KAs4O6Br (P6/mmm) (on the lattice of KAs4O6Cl) was studied in DD-RSH-CAM, where its theoretical min. direct gap equals 5.739 eV.
Within PBEsol, monoclinic Ge3 Mg2 Pd2 Sn1 Sr2 (C2, no. 5) is found to have an incompressibility of 68 GPa.
Within PBEsol, tetragonal Mg1 S1 Te4 Zn4 (I4̄, no. 82) is found to have a static ε_r of 11.
Within LDA+SOC, 1T-hafnium(IV) selenide (at 6 GPa) is found to have a volume per atom of 21 Å³ per atom.
Within WC, Ca5Se4Te (I4/m) (-3% biaxial strain in the (001) plane, other dimensions held) is found to have a strain energy per atom of 21.97 meV/atom and a half-trace of the in-plane stress tensor (compression negative) of -4.750 GPa.
MgCdTe2 (P-4m2) (+1.5% biaxial strain in the (001) plane) was studied in PET-MAD-S 1.6 (machine-learned potential), where its volume per atom equals 35 Å³ per atom.
Within PET-OMat-S (machine-learned potential), LiB (P63/mmc) is found to have an E_f of -0.2 eV/atom.
trigonal barium metaphosphate (P3̄1m, no. 162) was studied in SCAN+rVV10, where its volume per atom equals 12 Å³ per atom. When BaP2O6 (P212121) is measured, the volume is 13.95 Å³/atom (293 K, diffraction).